Calculations on BaPbHfZrO₆ (Pmmm, No. 47) (-2% uniaxial strain along [010]) with GGA-PBEsol yield a strain energy per atom of 4.062 meV atom⁻¹ and a uniaxial tensile stress (negative in compression) of -4.547 GPa.
Calculations on hafnium molybdenum nitride (HfMo₂N₃) (P6̄m2, No. 187) (+1.5% biaxial strain in the (10-10) plane) with GGA-PBE yield a lattice parameter c of 17.43 angstrom, a mass density of 10.45 g cm⁻³, an average distance from each atom to its closest neighbor of 2.223 angstrom, a shortest Mo–X distance (X in the first shell) of 2.204 angstrom, a largest Mo–ligand distance in the first coordination shell of 2.228 angstrom and a perpendicular strain ε⊥ along the (101̄0) normal of -0.962 %.
Calculations on HfVN2 (P-6m2) with SevenNet-0 (machine-learned potential) yield an E_form of -1.3 eV per atom.
With PET-OMat-S (machine-learned potential), we obtain for Pt7Si4 (Imm2) (+1% biaxial strain in the (100) plane) a cell volume per atom of 15 Å³/atom.
Calculations on lead hafnium zirconium oxide (Pb₂HfZrO₆) (Pmm2, No. 25) with MACE-MPA-0 (machine-learned potential) (remark: without LO-TO splitting) yield a highest phonon wavenumber at q = 0 (without LO–TO splitting) of 691 cm^-1.
With PET-OMAD-S (machine-learned potential), we obtain for sodium titanium tungsten oxide (Na₂TiWO₆) (R3, No. 146) a Voigt–Reuss–Hill shear modulus of 48.56 GPa, a modulus of elasticity (Hill average) of 128.0 GPa, an elastic constant C11 of 220.9 GPa, an elastic constant C12 of 81.48 GPa, an elastic constant C13 of 62.89 GPa and an elastic constant C33 of 201.3 GPa.
Calculations on Mo2S3Te (P3m1) with GW (G0W0 from LDA) yield a calculated smallest valence-to-conduction band gap at the same k-point of 1.354 eV.
Calculations on strontium lead hafnium oxide (SrPbHf₂O₆) (P4/mmm, No. 123) with PBE+U yield a calculated energy gap of 3.1 eV.
With GGA-PBE, we obtain for intermetallic FePtPdNi (P2/m, No. 10) (+3% uniaxial strain along [100]) a magnetization M of 1.1 μB per atom.
With GFN1-xTB (tight binding), we obtain for B2NP (R3m) (+0.8% uniaxial strain along [0001]) (remark: without LO-TO splitting) a highest phonon wavenumber at q = 0 (without LO–TO splitting) of 938 cm^-1.
With vdW-DF, we obtain for a free-standing 2D crystal of niobium tungsten selenide (NbWSe₄) a near-Fermi-level density of states (DOS, window half-width ≈ 0.2 eV) of 0.558 states/eV per atom.
With LDA, we obtain for AlBN2 (Pmmn) a calculated energy gap of 3.3 eV.
Calculations on calcium cadmium iodide (CaCdI₄) (C2/m, No. 12) with PET-OMat-S+D3(BJ) (machine-learned potential) yield an E_form of -1.4 eV per atom.
With LDA, we obtain for Zn₂SSe (P3m1, No. 156) (+0.75% biaxial strain in the (0001) plane) a perpendicular strain ε⊥ along the (0001) normal of -0.464 %.
With GGA-PBEsol, we obtain for hafnium titanium tantalum nitride (HfTiTa₂N₄) (P2/m, No. 10) an average distance from the Ta site to its 6 nearest neighbors of 2.194 angstrom.
With GGA-PBEsol, we obtain for CdSbAlS₄ (I4̄, No. 82) (at 3 GPa) a cell volume per atom of 22 Å³/atom.
Calculations on InGa2AlSe6 (R3) (+1.6% biaxial strain in the (0001) plane) with PET-MAD-S 1.6 (machine-learned potential) yield a cell volume per atom of 23 Å³/atom.
Calculations on Pb4Zr2Sb2O13 (Imm2) with r²SCAN yield a cell volume per atom of 15 Å³/atom.
With GGA-PBE, we obtain for ZnSiN2 (R3m) a cell volume per atom of 11 Å³/atom.
Calculations on L21-TiNi₂Al with r²SCAN yield a cell volume per atom of 13 Å³/atom.
With GGA-PBEsol, we obtain for lithium nickel palladium arsenide (Li₄NiPdAs₄) (C2/m, No. 12) (-0.5% biaxial strain in the (001) plane) a cell volume per atom of 17 Å³/atom.
With SevenNet-l3i5 (machine-learned potential), we obtain for CsP₄F₁₃ (I4̄, No. 82) (-0.75% uniaxial strain along [001]) a strain energy per atom of 0.039 meV atom⁻¹ and a uniaxial tensile stress (negative in compression) of -0.106 GPa.
With PET-MAD-S 1.6 (machine-learned potential), we obtain for lithium zinc nitride (LiZnN) (P4̄3m, No. 215) an E_form of -0.4 eV per atom. In experiments on LiZnN (F-43m), the formation enthalpy is -137 kJ/mol (powder, high-temperature oxide melt drop solution calorimetry).
Calculations on PbGe₂C (P3m1, No. 156) (at 2 GPa) with r2SCAN+rVV10 yield a near-Fermi-level density of states (DOS, window half-width ≈ 0.2 eV) of 0.426 states/eV per atom and a mean magnitude of the group velocity on the Fermi surface of 7.746 10⁵ m/s.